Simulation summary

| crystal | symmetry | system | theory | remark | result | lab value |
|---|---|---|---|---|---|---|
| Cd2Zn3S3Te2 | R3m | -0.5% equibiaxial strain in (11-20) | GGA-PBE | - | calculated band gap 0.00 eV | - |
| Ce2SnS5 | Pbam | +1% equibiaxial strain in (100) | GGA-PBE | - | largest spin moment on one atom 0.681 μB | unstrained Ce2SnS5 (Pbam): ordered moment 1.15 μB (for Ce, in the basal plane, 1.8 K, SQUID magnetometry) |
| OsCo | Pm-3m | - | GGA-PBEsol | - | net magnetic moment 0.70 μB/atom | - |
| Ta4WTi2C7 | Cm | - | r²SCAN+rVV10 | doubtful: it includes the strain energy of another functional's geometry | formation energy -0.74 eV/atom | - |